Calculated properties

At the optB86b-vdW level, B2 ScPt (space group Pm-3m) shows a V/N of 17.6 A^3/atom. In the lab, it shows a volume of 17.45 Å³/atom (diffraction).